DFT results

[PBEsol] Ge₅Si (Imm2) (remark: without LO-TO splitting): top optical phonon = 388 cm⁻¹
[PBE] Mn₂HgSn (Pmmm) (remark: not the ground state): energy of formation = 0.29 eV per atom
[PBEsol] CaBrCl (P2/m): shortest distance from Br to its first shell of neighbours = 2.857 Å, longest distance from Br to its first shell of neighbours = 2.886 Å
[PBE] CdZn4Se5 (R3m) (remark: doubtful: it includes the strain energy of another functional's geometry): energy of formation = -0.66 eV per atom
[PET-OMat-S (machine-learned potential)] hcp Cr (P6₃/mmc): energy relative to the bcc structure = 418.8 meV/atom
[PBE+D3(BJ)] W₄SSe₇ (P3m1): volume = 19.5 Å³ per atom
[vdW-DF-C09] BiP3Se2Te4 (Imm2), at 2 GPa: density of states within about 0.2 eV of the Fermi level = 0.533 states/eV per atom
[r²SCAN+D3(BJ)] Mo2S3Te (P3m1), -4.5% biaxial strain in the (0001) plane: mean electron mass = 0.50 electron masses
[PBE] rhombohedral BaTiO3 (R3m), -1.2% biaxial strain in the (0001) plane (remark: doubtful): hole mass (harmonic mean over directions) = 1.276 m_e
[PET-MAD-S 1.6 (machine-learned potential)] Nb₂Al₂CN₃ (Cmmm): lowest optical phonon at the zone centre (negative if imaginary) = -50.04 cm⁻¹
[r2SCAN] NiCu₃ (I4/mmm): density of states within about 0.2 eV of the Fermi level = 0.421 states/eV per atom, mean Fermi velocity = 5.941 10⁵ m/s
[r2SCAN] IrCo2NiAl4 (Pmmm), -0.75% biaxial strain in the (001) plane: density of states within about 0.2 eV of the Fermi level = 0.281 states/eV per atom, spin polarisation near the Fermi level = 28.05 %, largest spin moment on one atom = 0.801 μB
[MACE-MPA-0 (machine-learned potential)] Y₂Fe₂O₃S₃ (P4̄m2): volume = 16.9 Å³ per atom
[PBE] PtPd₂NiSi₄ (Pm), -1.5% biaxial strain parallel to (001): lattice constant a = 5.436 Å, lattice constant b = 3.451 Å, lattice constant c = 6.085 Å, density = 8.424 g/cm³, mean distance to the nearest neighbour = 2.392 Å, shortest distance from Ni to its first shell of neighbours = 2.355 Å
[PBE] Cu₂InAlO₄ (P2/m): mean electron mass = 0.55 electron masses
[rev-vdW-DF2] SnGeSe₂, ultrathin sheet (remark: doubtful): lattice constant a = 4.030 Å, lattice constant b = 4.464 Å, longest distance from Sn to its first shell of neighbours = 2.789 Å
[PBE] cubic CaMoO₃: volume = 12.3 Å³ per atom [measured: CaMoO3 (Pnma): volume 11.84 Å³/atom (diffraction)]
[PBEsol] CoPdCuIn (F4̄3m), pressure: 4 GPa: density of states at the Fermi level = 1.673 states/eV per atom, mean Fermi velocity = 1.679 10⁵ m/s, spin polarisation near the Fermi level = -78.68 %, largest spin moment on one atom = 1.474 μB
[PBE] Pd₂Ge (P6₃/mmc), pressure: 12 GPa: density of states within about 0.2 eV of the Fermi level = 0.480 states/eV per atom
[PBEsol] Ta₃SiC₄ (P4̄3m): density of states within about 0.2 eV of the Fermi level = 0.542 states/eV per atom
[PBE] Li₄In₃GaSe₈ (R3m), -0.5% biaxial strain parallel to (0001): volume = 26.2 Å³ per atom
[LDA] S (P3₁21): elastic constant C33 = 134.9 GPa, elastic constant C44 = 21.88 GPa, Poisson's ratio (Hill average) = 0.288, longitudinal speed of sound in a polycrystal = 3.872 km/s, transverse speed of sound in a polycrystal = 2.112 km/s, elastic Debye temperature = 253.2 K [measured: S (Fddd): Debye temperature 165 K (for 0 to 10 K); S (amorphous, glassy): Poisson's ratio 0.379 (273 K)]
[PBEsol] glaserite-type K3NaSe2O8 (P-3m1), +3% uniaxial strain along [1-100]: volume = 16.2 Å³ per atom [measured: unstrained K3NaSe2O8 (P-3m1): volume 16.29 Å³/atom (diffraction)]
[GW (G₀W₀@PBE)] cubic SrTiO3 (Pm-3m): computed smallest direct gap = 3.716 eV [measured: smallest direct gap 3.74 eV (photoelectrolysis quantum efficiency)]